## CdAuY [P-62m]
r2SCAN meta-GGA results
enthalpy of formation: -0.73 eV/atom

## ZnCu2Li2Te3 [P63mc]
r2SCAN meta-GGA results
enthalpy of formation: -0.58 eV/atom

## thallium indium telluride (TlInTe2) [I-4m2]
DFT (PBE) results
enthalpy of formation: -0.31 eV/atom

## MgNiSi [P4122], no spin
r2SCAN meta-GGA results
enthalpy of formation: -0.41 eV/atom

## C15 Rh2Y
DFT (PBE) results
enthalpy of formation: -0.74 eV/atom
lab value: formation enthalpy = -196 kJ/mol, or -0.678 eV per atom (by direct-synthesis calorimetry)

## AgNaBr2 [P4/mmm]
r2SCAN meta-GGA results
enthalpy of formation: -1.13 eV/atom

## Cs2RbAs [P63/mmc]
r2SCAN+rVV10 results
enthalpy of formation: -0.46 eV/atom

## NdKSiS4 [P21]
r2SCAN+rVV10 results
enthalpy of formation: -1.66 eV/atom

## Hg4O2BrF [P1]
r2SCAN+rVV10 results
enthalpy of formation: -0.64 eV/atom

## AlLi3 [P63/mmc]
DFT (PBE) results
enthalpy of formation: -0.06 eV/atom

## Pt2NiFe5 [P-4m2]
r2SCAN meta-GGA results
enthalpy of formation: -0.18 eV/atom

## EuB2O3F2 [P31m]
r2SCAN+rVV10 results
enthalpy of formation: -3.19 eV/atom